Calculations on AgCo2Mo (P4/mmm, tetragonal) with GGA-PBEsol yield a bulk modulus B of 237 GPa.

With SevenNet-l3i5+D3(BJ) (machine-learned potential), we obtain for ZnSiN2 (R3m) a bulk modulus B of 197 GPa.

With PET-OMAD-S (machine-learned potential), we obtain for Cd3S4Sn (P4/mmm, tetragonal) a bulk modulus B of 72 GPa.

With GGA-PBEsol, we obtain for wurtzite mercury telluride a bulk modulus B of 42 GPa. In experiments on HgTe (F-43m), the bulk modulus is 47.59 GPa.

With r²SCAN, we obtain for COTi2 (R-3m, rhombohedral) a bulk modulus B of 238 GPa.

With MACE-MPA-0 (machine-learned potential), we obtain for N2VW (P-6m2, hexagonal) a bulk modulus B of 336 GPa.

With GGA-PBEsol, we obtain for AlB2-type hafnium diboride a bulk modulus B of 266 GPa. Experimentally, HfB2 (P6/mmm) has a bulk modulus of 210 GPa (298 K, derived from measured Young's and shear moduli; common value for TiB2, ZrB2 and HfB2).

With GGA-PBEsol, we obtain for NbAs (niobium arsenide) (P-6m2, hexagonal) a bulk modulus B of 175 GPa. Measurements on NbAs (tetragonal, I41md) find a bulk modulus of 179.6 GPa (powder, 300 K, high-pressure XRD).